Computed values

indium aluminum nitride (InAl2N3) (Amm2, orthorhombic) was studied in HSE06, where its average volume per atom equals 12 Å3/atom. Within LDA, Cd3Mg3S2Te4 (Pm, monoclinic) is found to have a me* of 0.14 m₀. In4Ga3P6Sb (R3m, rhombohedral) was studied in HSE06, where its calculated direct band gap equals 0.388 eV. Bi2SO5 (P1) (at 7.5 GPa) was studied in vdW-DF-cx, where its me* equals 0.45 m₀. InAlPAs (Pmm2, orthorhombic) (+1.5% uniaxial strain along [001]) was studied in PBEsol (remark: doubtful), where its static dielectric constant equals 13. In experiments on unstrained SnTe (Fm-3m), the density is 6.45 g/cm³ (298 K). SnTe (Pnma) (+1% uniaxial strain along [010]) was studied in r²SCAN+rVV10, where its a equals 12.28 Å, its b-axis lattice constant equals 4.470 Å, its lattice constant c equals 4.729 Å, its calculated density equals 6.305 g cm⁻³, its average nearest-neighbour interatomic distance equals 2.947 Å and its minimum first-shell distance around Te equals 2.947 Å. Within HSE06+BSE, PbP2O6F2 (P-3) is found to have an Eb^exc of the direct-exciton ground state of 1.806 eV, a spectral position of the lowest-energy bright exciton of 3.007 eV and an index of refraction at 589 nm (excitons included) of 1.831. Co2AgAl (P4/mmm) was studied in PBEsol, where its minimum optical phonon frequency ω_min at the Γ point (imaginary modes negative) equals 86.74 cm-1. Within HISS, Pt3Ni5Ge3Si5 (Cm, monoclinic) is found to have a density of electronic states g(E) within roughly 0.4 eV on either side of the Fermi level of 0.224 states/eV per atom. Within PBEsol, lutetium nickel oxide (LuNi7O12) (Im-3, cubic) (remark: doubtful) is found to have an average volume per atom of 9 Å3/atom. HgZn3STe3 (R3m, rhombohedral) (+0.75% biaxial strain in the (0001) plane) was studied in r2SCAN, where its average volume per atom equals 28 Å3/atom. the Mo-Al compound Mo2Al3 (I4/mmm, tetragonal) was studied in rSCAN, where its density of electronic states g(E) within roughly 0.2 eV on either side of the Fermi level equals 0.469 states/eV per atom. AgGa2PSe2 (I-4m2, tetragonal) (-0.5% biaxial strain in the (001) plane) was studied in HSEsol, where its calculated direct band gap equals 1.210 eV. Rh5Ag (Cmmm) was studied in PBEsol (remark: without LO-TO splitting), where its highest optical phonon frequency at Γ equals 236 cm-1. Sr2CaB6O12 (R-3) was studied in r²SCANh, where its calculated band gap Eg equals 6.5 eV. In experiments on unstrained C6H6 (P21/c), the volume is 8.58 Å³/atom (296 K, diffraction). Within rVV10, monoclinic benzene (C6H6) (-1.5% biaxial strain in the (001) plane) is found to have an average volume per atom of 9 Å3/atom. Within HSE06, the Sr-Au-Ga compound SrAu2Ga2 (P4/nmm, tetragonal) (at 2 GPa) is found to have a calculated band gap Eg of 0.0 eV. Within PET-OMat-S (machine-learned potential), magnesium vanadium oxide (MgV2O5) (Cmcm, orthorhombic) (-1.2% uniaxial strain along [001]) is found to have an E_strain of 0.605 meV/atom and an axial stress under uniaxial loading (tensile positive) of -1.196 GPa. Within HSEsol+SOC, the Ti-Au-Al-In compound Ti2Au2AlIn (P-4m2, tetragonal) (remark: without LO-TO splitting) is found to have a highest optical phonon frequency at Γ of 313 cm-1. tin mercury zinc selenide (Sn2Hg2ZnSe5) (I-4m2, tetragonal) was studied in HSE06, where its calculated direct band gap equals 0.902 eV. Within PBEsol+DMFT, the Ni-Ag compound Ni7Ag4 (C2/m, monoclinic) is found to have a largest paramagnetic-state d-shell local moment at long times of 0.459 μ_B, a largest instantaneous d-shell magnetic moment of 1.034 μ_B and a mass enhancement m*/m of 2.908. WMo3S2Te6 (Imm2) was studied in r²SCAN+rVV10, where its me* equals 0.61 m₀. Within PBEsol, ordered GaP0.5Sb0.5 (P3m1, trigonal) is found to have a formation energy per atom of -0.2 eV per atom. Within MACE-MPA-0 (machine-learned potential), Sr2Mo2CP2 (C2/m, monoclinic) is found to have an average volume per atom of 20 Å3/atom.